Simulation summary

Task: estimate the AM05 result for Cu_Ti in A15 AuTi₃ (1 in 24) (remark: doubtful: it includes the strain energy of another functional's geometry).
Answer: ΔE_sub 1.02 eV

Q: What does HISS give for AgEuSeF [P4/nmm] (remark: doubtful)?
A: The computed electronic band gap is 1.84 eV.
As measured, AgEuSeF (P4/nmm) has a band gap of 2.11 eV (powder, diffuse reflectance spectroscopy).

Q: What does r2SCAN+rVV10 give for NbV3Te8 [R-3m]?
A: The formation energy is -0.45 eV per atom.

Q: What does DFT-r2SCAN give for Al_Sn (site 1 of 2) in Ge₃Sn₂SiN₈ [Pm] (1 in 4)?
A: The cell parameter a is 8.119 Å, the length of lattice vector b is 3.122 Å, the c lattice constant is 8.158 Å, the average distance from the dopant site to its 4 nearest neighbors is 1.848 Å and the relative change in volume per atom is -2.261 %.